compound  space group  system  theory  remark  result  measured
KMnF3  Pnma  -  HSE06 hybrid DFT  not the ground state; doubtful: two programs disagree under PBEsol  computed largest energy gap near the Fermi level 3.919 eV; computed E_gap (HOMO-LUMO) 3.919 eV  -
CuAs7PS7Br  P21/c  selenium incorporated on the bromine sublattice (Se_Br), substitution level 1/4  HSE06+D3(BJ)  -  computed largest energy gap near the Fermi level 1.546 eV; computed E_gap (HOMO-LUMO) 0.637 eV; total magnetization of the cell 1 Bohr magnetons; largest atomic spin magnetic moment 0.178 Bohr magnetons  -
YGaAl6N8  P-42m  -  DD-RSH-CAM  -  computed largest energy gap near the Fermi level 4.762 eV; computed E_gap (HOMO-LUMO) 4.762 eV  -
Ti3Pt2NiSi3  P3m1  neutral platinum vacancy (V_Pt) (site 2 of 2), 36-site supercell  HSE06 hybrid DFT  -  computed largest energy gap near the Fermi level 0.885 eV; computed E_gap (HOMO-LUMO) 0.885 eV  -
cubic K2MnF6  -  strontium incorporated on the potassium sublattice (Sr_K), substitution level 1/8  GGA-PBEsol  -  computed largest energy gap near the Fermi level 2.474 eV; computed E_gap (HOMO-LUMO) 0.000 eV  -
Al3PSb2  Pm  -  HSE06 hybrid DFT  -  computed largest energy gap near the Fermi level 1.313 eV; computed E_gap (HOMO-LUMO) 1.313 eV  -
Li2SrSnSe4  I-42m  neutral Li interstitial, 32-atom cell  rSCAN  -  computed largest energy gap near the Fermi level 1.908 eV; computed E_gap (HOMO-LUMO) 0.000 eV  -
Y2ScInN4  Pmm2  -  GW (G₀W₀@r2SCAN)  -  computed largest energy gap near the Fermi level 1.250 eV; computed E_gap (HOMO-LUMO) 1.250 eV  -
MgGa2SnN4  I-42m  bismuth incorporated on the tin sublattice (Bi_Sn), substitution level 1/4  HSE06 hybrid DFT  doubtful: the moment doesn't fit the electron count, so bands are partly filled on this k-mesh  computed largest energy gap near the Fermi level 1.226 eV; computed E_gap (HOMO-LUMO) 0.000 eV; total magnetization of the cell 0.509 Bohr magnetons; largest atomic spin magnetic moment 0.092 Bohr magnetons  -
Ba3Ti2MnO9  P-3m1  neutral Ba vacancy (site 2 of 2), 30-atom cell  HSE06 hybrid DFT  -  computed largest energy gap near the Fermi level 0.812 eV; computed E_gap (HOMO-LUMO) 0.000 eV; total magnetization of the cell 6 Bohr magnetons; largest atomic spin magnetic moment 2.881 Bohr magnetons  -
ordered MgSe0.5Te0.5  R3m  chlorine incorporated on the selenium sublattice (Cl_Se), substitution level 1/16  HSE06 hybrid DFT  -  computed largest energy gap near the Fermi level 2.426 eV; computed E_gap (HOMO-LUMO) 0.000 eV  -
K2NaInAs2  C2/c  neutral Na interstitial, 24-atom cell  HSE06 hybrid DFT  -  computed largest energy gap near the Fermi level 1.071 eV; computed E_gap (HOMO-LUMO) 0.000 eV  -
KNaTa2O6  Amm2  neutral O vacancy (2-fold site), 40-atom cell  GGA-PBEsol  doubtful: the moment doesn't fit the electron count, so bands are partly filled on this k-mesh  computed largest energy gap near the Fermi level 2.302 eV; computed E_gap (HOMO-LUMO) 0.000 eV  -
LiCoPO4  C2/c  neutral phosphorus antisite on the lithium site (P_Li), 42-site supercell  r2SCAN50  -  computed largest energy gap near the Fermi level 5.677 eV; computed E_gap (HOMO-LUMO) 5.677 eV; total magnetization of the cell 18 Bohr magnetons; largest atomic spin magnetic moment 2.784 Bohr magnetons  undoped LiCoPO4 (Pnma): optical gap = 4.6 eV (powder, main absorption edge in diffuse reflectance)
In7P6As  Cm  antimony incorporated on the phosphorus sublattice (Sb_P) (site 6 of 6), 5.56% Sb-doped  HSE06 hybrid DFT  -  computed largest energy gap near the Fermi level 1.114 eV; computed E_gap (HOMO-LUMO) 1.114 eV  -
MgPbSn2Te4  P2/m  neutral Te vacancy (next to 1 Mg, 2 Pb and 3 Sn), 32-atom cell  evGW@r2SCAN  -  computed largest energy gap near the Fermi level 0.298 eV; computed E_gap (HOMO-LUMO) 0.298 eV  -